DFT results

Experimentally, unstrained LiCuVO4 (orthorhombically distorted inverse spinel, Imma) has an ordered moment of 0.31 μB (single crystal, for Cu, elastic neutron diffraction). With DFT-LDA, we obtain for orthorhombic LiCuVO₄ (-3% biaxial strain parallel to (010)) (remark: doubtful: the cell isn't fully relaxed) a largest spin moment on one atom of 0.003 μB, an energy relative to the unstrained cell of 10.15 meV/atom and a mean in-plane stress, positive in tension of -6.452 GPa. As measured, PbI2 (P-3m1) has a band gap of 2.32 eV (298 K, direct). Calculations on 12R-PbI₂ with optB88-vdW yield a theoretical band gap of 2.26 eV. Calculations on KTiOTe (Pmm2) (-1% biaxial strain parallel to (010)) with DFT (PBE) yield a density of states within about 0.2 eV of the Fermi level of 0.621 states/eV per atom, a mean Fermi velocity of 1.912 10⁵ m/s, a spin polarisation near the Fermi level of 80.49 %, a largest spin moment on one atom of 0.913 μB, an energy relative to the unstrained cell of 1.236 meV/atom and a mean in-plane stress, positive in tension of -0.712 GPa. With DFT (r2SCAN), we obtain for the vanadium tantalum oxide VTaO₄ (P-4m2) a net magnetic moment of 0.33 μB/atom. Calculations on the lead mercury sulfide PbHgS₂ (R-3m) (in the CdHgS₂ lattice) with DFT-LDA yield a mean distance to the nearest neighbour of 2.655 Å and a mean distance from the Pb site to its 6 nearest neighbours of 2.761 Å. Calculations on SrSnO3 (P4/mbm) with PBE+D3(BJ) (remark: doubtful: it includes the strain energy of another functional's geometry) yield a formation energy of -2.22 eV/atom. When As (black arsenic, Cmce) at ambient pressure is measured, the band gap is 0.3 eV (direct, bulk). Calculations on black As (1 GPa) with r²SCAN+rVV10 (remark: doubtful: it relaxed to a cell whose proportions differ from the given one's by over 8%) yield a theoretical band gap of 0.00 eV. With HSE06@PBE, we obtain for Cd2B2O5 (P-1) a theoretical smallest direct gap of 4.108 eV. With DFT (PBEsol), we obtain for BaSeO (Cc) a density of 5.251 g/cm³, a mean distance to the nearest neighbour of 2.136 Å, a lattice constant a of 7.294 Å, a lattice constant b of 5.183 Å, a lattice constant c of 8.545 Å and a β of the conventional cell of 114.5 °. Calculations on Sn2Si3 (R-3m) (on the lattice of Ge2Si3) with PET-OMat-S (machine-learned potential) (remark: without LO-TO splitting) yield a highest zone-center phonon frequency of 517 cm-1. With DFT (PBEsol), we obtain for GaAlPAs (Pmm2) (+0.5% biaxial strain parallel to (001)) (remark: without LO-TO splitting) a highest zone-center phonon frequency of 427 cm-1. With DFT-LDA, we obtain for GaBAsSb (R3m) a density of states within about 0.2 eV of the Fermi level of 0.363 states/eV per atom and a mean Fermi velocity of 8.961 10⁵ m/s. With DFT (r2SCAN), we obtain for ordered Ga₀.₇₅Al₀.₂₅N (P3m1) a mean electron effective mass of 0.22 m_e. With rVV10, we obtain for Ge₂Ga₂Te₅ (P-3m1) a volume of 28.6 Å³/atom. With EAM (force field), we obtain for intermetallic Co₂PtNi₉ (P4/mmm) a volume of 11.1 Å³/atom. With HSEsol, we obtain for BaPbSn2Se6 (P4/mmm) a theoretical band gap of 0.00 eV.